{"formula": "Li2ZnSnSe4", "sg": "Pc", "xc": "GGA-PBEsol", "ΔH_f [eV/atom]": -0.8}
{"formula": "HgCl2", "sg": "Pnma", "xc": "r2SCAN0", "cell volume per atom [Å^3/atom]": 28, "experimental value": "volume = 27.37 Å³/atom (diffraction)"}
{"formula": "KYbSiS4", "sg": "P21", "xc": "HSEsol", "remark": "in its own antiferromagnetic order", "net spin moment [μB per atom]": 0.0}
{"formula": "HoB2", "sg": "P6/mmm", "xc": "DFT-LDA", "cell volume per atom [Å^3/atom]": 11, "experimental value": "volume = 11.85 Å³/atom (diffraction)"}
{"formula": "BiO(IO3)", "sg": "Pca21", "xc": "vdW-DF-cx", "cell volume per atom [Å^3/atom]": 15, "experimental value": "volume = 14.96 Å³/atom (296 K, diffraction)"}
{"formula": "hexagonal WC", "xc": "MS2", "elastic modulus C33 [GPa]": 1003, "elastic modulus C44 [GPa]": 326, "elastic modulus C66 [GPa]": 246, "experimental value": "C33 = 972 GPa (single crystal), C44 = 328 GPa (single crystal)"}
{"formula": "Fe2Ge3", "sg": "P-4c2", "xc": "r2SCANh", "lattice constant a [Å]": 5.636, "lattice parameter c [Å]": 9.073, "experimental value": "a = 5.599, c = 8.953 Å (single crystal, 298 K, single-crystal X-ray diffraction)"}
{"formula": "chalcopyrite AgGaSe2", "case": "r2SCAN-optimized structure", "xc": "DD-RSH-CAM with spin-orbit coupling", "theoretical E_g (direct) [eV]": 1.79, "experimental value": "band gap = 1.83 eV (chalcopyrite, 300 K)"}
{"formula": "rutile-type RuO2", "xc": "r2SCANh", "remark": "without LO-TO splitting", "highest Γ-point phonon frequency [cm^-1]": 778, "experimental value": "highest zone-centre phonon = 715 cm⁻¹ (rutile, B2g, highest of Raman-active modes only, Raman scattering)"}
{"formula": "xenotime TmPO4", "xc": "PBE+D3", "remark": "the highest polar mode's", "frequency of the q = 0 transverse optical mode [cm^-1]": 1034}
{"formula": "chalcopyrite-type ZnGeP2", "xc": "BLYP", "elastic modulus C33 [GPa]": 106, "elastic modulus C44 [GPa]": 58.2, "elastic modulus C66 [GPa]": 56.9}
{"formula": "PbCuAsS3", "sg": "Pmn21", "xc": "RPBE", "high-frequency dielectric constant": 8.16}
{"formula": "θ-Fe4Al13", "sg": "C2/m", "xc": "GGA-PBE", "cell volume per atom [Å^3/atom]": 14}
{"formula": "Na3Li(SO4)2·6H2O", "sg": "R3c", "xc": "BLYP", "ΔH_f [eV/atom]": -1.3}
{"formula": "SnP2S6", "sg": "R3", "xc": "vdW-DF3-opt2", "theoretical E_g (direct) [eV]": 1.26}
{"formula": "EuBiW2O9", "sg": "Pnma", "xc": "HSE", "ΔH_f [eV/atom]": -2.2}
{"formula": "ZnSe", "xc": "HSE", "high-frequency dielectric constant": 6.04, "experimental value": "electronic permittivity = 6.1 (zincblende)"}
{"formula": "Fe2BP3O12", "sg": "P63/m", "xc": "AM05", "Fe spin moment [μ_B]": 3.74}
{"formula": "B1 CrN", "xc": "revTPSS", "ΔH_f [eV/atom]": -0.6, "experimental value": "formation enthalpy = -117.15 kJ/mol (single crystal, 298.15 K, equilibrium nitrogen pressures)"}
{"formula": "rutile TiO2", "xc": "r2SCAN+rVV10", "ΔH_f [eV/atom]": -3.4, "experimental value": "formation enthalpy = -944.75 kJ/mol (rutile, 298.15 K, oxygen combustion calorimetry)"}
{"formula": "zinc-blende ZnS", "xc": "HSE", "ΔH_f [eV/atom]": -1.0, "experimental value": "formation enthalpy = -202.92 kJ/mol (sphalerite, 298.15 K)"}
{"formula": "ilmenite NiTiO3", "sg": "R-3", "xc": "optB86b-vdW", "theoretical E_g (direct) [eV]": 1.19}
{"formula": "CaCu5-type LaNi5", "xc": "r²SCAN", "elastic modulus C44 [GPa]": 66.4, "elastic modulus C66 [GPa]": 50.2, "experimental value": "C44 = 59.9 GPa (hexagonal)"}
{"formula": "layered perovskite Sr2RuO4", "sg": "I4/mmm", "xc": "r2SCAN+D4", "incompressibility [GPa]": 149}
{"formula": "Cs2SnI6 double perovskite", "xc": "BEEF-vdW", "remark": "without LO-TO splitting", "highest Γ-point phonon frequency [cm^-1]": 144}
{"formula": "eta-AuSn4", "sg": "Ccce", "xc": "r²SCAN", "cell volume per atom [Å^3/atom]": 25, "experimental value": "AuSn4 (Aea2): volume = 24.84 Å³/atom (diffraction)"}
{"formula": "2H-WSe2", "sg": "P63/mmc", "xc": "GGA-PBE", "lattice parameter c [Å]": 15.251, "experimental value": "a = 3.28, c = 12.98 Å (hexagonal)"}
{"formula": "B2 RhGa", "sg": "Pm-3m", "xc": "r²SCAN", "cell volume per atom [Å^3/atom]": 14, "experimental value": "volume = 13.55 Å³/atom (diffraction)"}
{"formula": "NaAl11O17", "sg": "P63/mmc", "xc": "BEEF-vdW", "theoretical E_g (direct) [eV]": 4.50, "experimental value": "band gap = 6.0 eV (β-alumina)"}
{"formula": "rock-salt NaF", "sg": "Fm-3m", "case": "r2SCAN-optimized structure", "xc": "HISS", "theoretical band gap [eV]": 9.9, "experimental value": "band gap = 11.5 eV (approximate)"}
{"formula": "H3PO4", "sg": "P21/c", "xc": "rev-vdW-DF2", "lattice constant a [Å]": 5.782, "unit-cell parameter b [Å]": 4.785, "lattice parameter c [Å]": 11.536, "∠(a, c) [degrees]": 95.39}
{"formula": "Pb5Ge3O11", "sg": "P3", "xc": "rVV10", "elastic modulus C33 [GPa]": 95.3, "elastic modulus C44 [GPa]": 19.9, "elastic modulus C66 [GPa]": 21.3, "experimental value": "C33 = 93 GPa (298 K, ultrasonic pulse superposition), C44 = 22.3 GPa (298 K, ultrasonic), C66 = 21.1 GPa (298 K, ultrasonic)"}